## NaMg$_{2}$AlS$_{4}$ [I$\bar{4}$2m]
HSE results
unit cell dimension a: 5.963 angstrom
lattice constant c: 10.24 angstrom
density ρ: 2.069 g/cc
mean NN distance: 2.365 angstrom
shortest nearest-neighbor distance: 2.254 angstrom

## tetragonal Pt$_{3}$Al [P4/mbm], substitutional silicon on the platinum site (site 3 of 3), 1/24 substitution
r²SCAN results
unit cell dimension a: 5.477 angstrom
lattice constant c: 7.844 angstrom
ΔV$_{atom}$/V$_{atom}$: -0.281 %

## BaPd$_{2}$InGe [P4/nmm]
r²SCAN results
unit cell dimension a: 4.545 angstrom
lattice constant c: 10.96 angstrom
density ρ: 7.884 g/cc
mean NN distance: 2.803 angstrom
shortest nearest-neighbor distance: 2.562 angstrom

## MgCd$_{3}$Hg$_{4}$Te$_{8}$ [Pm]
r²SCAN results
unit cell dimension a: 8.004 angstrom
lattice parameter b: 4.635 angstrom
lattice constant c: 15.19 angstrom

## V$_{2}$Co$_{3}$NiSi$_{6}$ [R3m]
r²SCAN results
unit cell dimension a: 3.782 angstrom
lattice constant c: 37.71 angstrom

## Mg2Zn5O7 [R-3m], Al substituting for Zn (site 2 of 3), 6.67% Al
r²SCAN results
unit cell dimension a: 3.019 angstrom
lattice constant c: 51.58 angstrom
⟨d⟩ from the doped site to its 6 NNs: 1.952 angstrom
ΔV$_{atom}$/V$_{atom}$: 0.672 %

## Ti$_{2}$CoCu [Fm$\bar{3}$m], substitutional cadmium on the copper site, 1/8 substitution
r²SCAN results
unit cell dimension a: 6.042 angstrom
⟨d⟩ from the doped site to its 8 NNs: 2.720 angstrom
ΔV$_{atom}$/V$_{atom}$: 2.000 %

## Mg$_{3}$IrAu$_{2}$ [P4/mmm]
r²SCAN results
unit cell dimension a: 3.166 angstrom
lattice constant c: 9.886 angstrom

## V2Co3Pt [Cmmm]
r²SCAN results
unit cell dimension a: 3.653 angstrom
lattice parameter b: 11.02 angstrom
lattice constant c: 3.517 angstrom
density ρ: 11.11 g/cc
mean NN distance: 2.531 angstrom
average distance from Co to its 12 nearest neighbors: 2.556 angstrom

## Sn2Ge3Si7 [Pm], P substituting for Ge (site 2 of 3), 1 in 6
r²SCAN results
unit cell dimension a: 5.606 angstrom
lattice parameter b: 4.053 angstrom
lattice constant c: 11.98 angstrom
⟨d⟩ from the doped site to its 4 NNs: 2.376 angstrom
ΔV$_{atom}$/V$_{atom}$: -1.032 %

## Ti3WSi8 [C222]
r²SCAN results
unit cell dimension a: 8.202 angstrom
lattice parameter b: 8.510 angstrom
lattice constant c: 4.727 angstrom

## Hf5N4 [R-3m]
r²SCAN results
unit cell dimension a: 3.190 angstrom
lattice constant c: 39.40 angstrom

## ZnSnSb$_{2}$ [I$\bar{4}$2d], substitutional yttrium on the tin site, 25% Y doping
r²SCAN results
unit cell dimension a: 6.319 angstrom
lattice constant c: 12.96 angstrom
⟨d⟩ from the doped site to its 4 NNs: 2.974 angstrom
ΔV$_{atom}$/V$_{atom}$: 2.535 %

## TiTa3Co8 [P-4m2], W substituting for Ta (next to 12 Co and 4 Ta), 1 in 6
r²SCAN results
unit cell dimension a: 4.758 angstrom
lattice constant c: 6.709 angstrom
⟨d⟩ from the doped site to its 16 NNs: 2.808 angstrom
ΔV$_{atom}$/V$_{atom}$: -0.447 %

## L12 TaRh$_{3}$, substitutional palladium on the tantalum site, 1/8 substitution
r²SCAN results
unit cell dimension a: 3.861 angstrom
⟨d⟩ from the doped site to its 12 NNs: 2.743 angstrom
ΔV$_{atom}$/V$_{atom}$: -0.185 %

## Ca$_{4}$PBr$_{5}$ [C2/m]
HSE results
unit cell dimension a: 18.32 angstrom
lattice parameter b: 4.226 angstrom
lattice constant c: 8.339 angstrom
density ρ: 3.137 g/cc
mean NN distance: 2.899 angstrom
lattice angle β of the conventional cell: 104.3 degrees

## GdTaO4 [P2/c], Mo substituting for Ta, 25% Mo
GGA-PBEsol results
unit cell dimension a: 5.143 angstrom
lattice parameter b: 5.472 angstrom
lattice constant c: 5.320 angstrom
⟨d⟩ from the doped site to its 6 NNs: 2.005 angstrom
ΔV$_{atom}$/V$_{atom}$: -0.340 %

## Sc2CrIr5B2 [P4/mbm]
r²SCAN results
unit cell dimension a: 9.387 angstrom
lattice constant c: 3.041 angstrom
lab value: a = 9.373, c = 3.064 Å (Ti3Co5B2 type, 298 K)

## RbSO2H [C2/m], Ba substituting for Rb (5-fold site), 1 in 8
HSE results
unit cell dimension a: 10.28 angstrom
lattice parameter b: 5.880 angstrom
lattice constant c: 12.52 angstrom
ΔV$_{atom}$/V$_{atom}$: -0.050 %

## Li$_{2}$CuAsS$_{4}$ [I$\bar{4}$2m], substitutional oxygen on the sulfur site, 1/20 substitution
HSE results
unit cell dimension a: 5.330 angstrom
lattice constant c: 10.80 angstrom
ΔV$_{atom}$/V$_{atom}$: -1.297 %

## Li$_{3}$BrI$_{2}$ [Imm2]
HSE results
unit cell dimension a: 4.406 angstrom
lattice parameter b: 13.23 angstrom
lattice constant c: 6.195 angstrom
density ρ: 3.260 g/cc
mean NN distance: 2.618 angstrom
shortest nearest-neighbor distance: 2.538 angstrom

## Mn3Co3Ni4 [P4mm], Au substituting for Ni (site 4 of 4), 12.5% Au
GGA-PBEsol results
unit cell dimension a: 2.462 angstrom
lattice constant c: 17.87 angstrom
⟨d⟩ from the doped site to its 12 NNs: 2.572 angstrom
ΔV$_{atom}$/V$_{atom}$: 3.915 %

## Au$_{3}$Ag$_{7}$ [P$\bar{1}$], substitutional indium on the gold site (next to 10 Ag and 2 Au), 1/9 substitution
r²SCAN results
unit cell dimension a: 4.130 angstrom
lattice parameter b: 5.827 angstrom
lattice constant c: 7.663 angstrom
⟨d⟩ from the doped site to its 12 NNs: 2.933 angstrom
ΔV$_{atom}$/V$_{atom}$: 0.742 %

## Hg$_{2}$As$_{3}$Br [C2/c]
r²SCAN results
unit cell dimension a: 8.189 angstrom
lattice parameter b: 9.364 angstrom
lattice constant c: 8.263 angstrom
density ρ: 7.483 g/cc
mean NN distance: 2.600 angstrom
lattice angle β of the conventional cell: 98.60 degrees
lab value: a = 8.091, b = 9.3, c = 8.108 Å (on the paper's own axes)

## Ba$_{4}$PtPd$_{2}$ [I$\bar{4}$2d], substitutional gold on the platinum site, 1/4 substitution
r²SCAN results
unit cell dimension a: 9.811 angstrom
lattice constant c: 9.768 angstrom
⟨d⟩ from the doped site to its 8 NNs: 3.459 angstrom
ΔV$_{atom}$/V$_{atom}$: 1.039 %

## CaIn$_{2}$Ir$_{4}$Sn$_{4}$, (001)-oriented film, approximately 14 Å thick, indexed in the unit cell of the ordered structure
GGA-PBEsol results
unit cell dimension a: 6.955 angstrom
mean NN distance: 2.666 angstrom
vertical distance between the top and bottom atoms: 13.77 angstrom

## LaCu4AsP2 [P4/nmm]
r²SCAN results
unit cell dimension a: 5.877 angstrom
lattice constant c: 7.388 angstrom

## Na2ScCrSe4 [No. 10]
r²SCAN results
unit cell dimension a: 6.634 angstrom
lattice parameter b: 3.845 angstrom
lattice constant c: 7.211 angstrom

## HfNi$_{6}$Si$_{4}$ [P$\bar{6}$m2]
r²SCAN results
unit cell dimension a: 6.524 angstrom
lattice constant c: 3.567 angstrom

## U$_{2}$Cu$_{2}$As$_{3}$O [P4/nmm], substitutional silicon on the arsenic site (site 3 of 3), 8.33% Si doping
GGA-PBEsol results
unit cell dimension a: 3.854 angstrom
lattice constant c: 17.52 angstrom
⟨d⟩ from the doped site to its 4 NNs: 2.428 angstrom
ΔV$_{atom}$/V$_{atom}$: -0.601 %

## MgAg$_{2}$SiSSe$_{3}$ [Cm], substitutional gold on the silver site, 1/8 substitution
r²SCAN results
unit cell dimension a: 8.000 angstrom
lattice parameter b: 8.090 angstrom
lattice constant c: 7.182 angstrom
ΔV$_{atom}$/V$_{atom}$: -0.104 %

## AgCl [R3m]
r²SCAN results
unit cell dimension a: 4.274 angstrom
lattice constant c: 30.53 angstrom